1. RbSnBi (space group P63mc), no spin: DFT (PBE) atomic volume 42 A^3/atom
2. Li2PbO2 (space group Pmn21): r2SCAN meta-GGA atomic volume 14 A^3/atom
3. Cu3CrF12 (space group C2/c): r2SCAN+U atomic volume 12 A^3/atom
4. GdCoC2 (space group Amm2): r2SCAN meta-GGA atomic volume 12 A^3/atom
5. CrFe2SnGe2 (space group Amm2): r2SCAN meta-GGA atomic volume 16 A^3/atom
6. ScFe6Ge6 (space group P6/mmm): r2SCAN meta-GGA atomic volume 14 A^3/atom; vs lab value: volume 13.66 Å³/atom (diffraction)
7. Eu2Ta2O7Cl2 (space group C2/m): r2SCAN meta-GGA atomic volume 14 A^3/atom
8. CsPdCl3 (space group Ibam): r2SCAN+rVV10 atomic volume 30 A^3/atom